orthorhombic VCuLiO4 was studied in PBE+D3, where its volume equals 10.2 Å³/atom. Experimentally, VCuLiO4 (Imma) has a volume of 10.29 Å³/atom (diffraction).
Within G₀W₀@r2SCAN, plus r2SCAN's shift by spin-orbit coupling, Cs2NaBiCl6 (Fm-3m) (on the r2SCAN+rVV10 structure) is found to have a calculated band gap of 5.21 eV. In the lab, Cs2NaBiCl6 (Fm-3m) shows an optical gap of 3.42 eV (UV-vis absorption).